[HSEsol] tetragonal Zn8Cu16Si7PoTe32 (space group P-42m): computed band gap = 1.04 eV
[HSE] diaspore (AlO(OH)) (space group Pnma): computed band gap = 7.63 eV
[r2SCAN+rVV10] orthorhombic Ge2SeS (space group Pmn2_1): computed band gap = 1.20 eV; vs experiment: Ge2SeS (alloy, Pnma): band gap 1.38 eV (polarised absorption and photoreflectance)
[HSE] monoclinic Ga6In9TlK2O24 (space group C2/m): computed band gap = 2.58 eV
[HSE] orthorhombic Cr2Ba5O7 (space group Immm): computed band gap = 1.95 eV
[HSE] trigonal SnAl12Ba5O24 (space group P3): computed band gap = 5.31 eV
[DD-r2SCANH with spin-orbit coupling] monoclinic La13Cs11N2S23 (space group Pm): computed band gap = 2.59 eV
[r²SCAN] hexagonal Mo3Ti2HfC6 (space group P6_322): computed band gap = 0.00 eV